First-principles data

Ga5Al3N8 [Cm], Cd substituting for Ga (site 3 of 4), 1 in 10 | PBE+D3 (remark: doubtful) | net μ_spin per cell: 0.124 μB | highest spin magnetic moment among all atomic sites: 0.050 μB
trigonal MgCdZnO3 [#156], (11-20) facet, 4.6 Å thick | PBEsol | CBM depth below vacuum: 4.30 eV
orthorhombic Hf2TiC3 [#71], (010) facet, 4.5 Å thick | PBEsol (remark: doubtful) | vacuum work function: 3.30 eV
trigonal ordered GaSe0.75S0.25 [#156], substitutional iodine on the selenium site (site 2 of 3), 1/12 substitution | PBE+D3(BJ) (remark: doubtful) | calculated widest gap in the density of states around E_F: 0.653 eV
anticotunnite Cs2Se, (001) facet, 16.0 Å thick | LDA (remark: doubtful: it includes the strain energy of another functional's geometry) | surface energy: 0.25 J m⁻²
rhombohedral Sb2Se3, 2D sheet, 2 ML | PBE+D3(BJ) | ionization potential: 5.17 eV [lab value: Sb2Se3 (orthorhombic, Pbnm setting, Pnma): ionisation energy = 5.13 eV ((100) face, XPS valence band edge and secondary electron cut-off)]
WMoO6 [Pmn21], sheet, 1 layer | LDA (remark: doubtful) | ionization potential: 8.47 eV
tetragonal V2MnCo [#123] | vdW-DF-cx | cell volume per atom: 11.6 Å^3/atom
hexagonal NaSnP [#186], neutral phosphorus antisite on the tin site, supercell size: 24 atoms | LDA | mean outward NN displacement Δr around the defect: -0.200 Å | largest displacement magnitude among host-lattice atoms: 0.201 Å
beta-KBiS2, (10-10) facet, 4.8 Å thick | r2SCAN | ionization potential: 4.21 eV
GaAl2PAs2 [P3m1], neutral As vacancy (next to 4 Al), 24-atom cell, from the pure elements | PBE+D3(BJ) (remark: doubtful: it includes the strain energy of another functional's geometry) | formation energy: 3.88 eV
cubic BaZrO3 [#221], substitutional calcium on the barium site, 1/8 substitution | PBEsol (remark: doubtful: the result may have an error that comes from the set-up or the analysis) | average bond length at the dopant site (12 nearest neighbors): 2.929 Å
monoclinic TiSnSe2Te2 [#6], 2D sheet, 2 ML | r²SCAN+D3(BJ) (remark: doubtful) | vacuum work function: 5.48 eV
trigonal InAl2As3 [#156], (11-20) facet, 8.3 Å thick | PET-OMAD-S (machine-learned potential) | surface energy: 0.65 J m⁻²
monoclinic Bi4Sb2Te9 [#12], 2D sheet, 1 layer thick | PET-OMat-S+D3(BJ) (machine-learned potential) | cleaving energy: 0.39 J m⁻²
Mg5S4Te [R-3m], (11-20) surface, 3.8 Å film | PBEsol | surface energy: 0.59 J m⁻²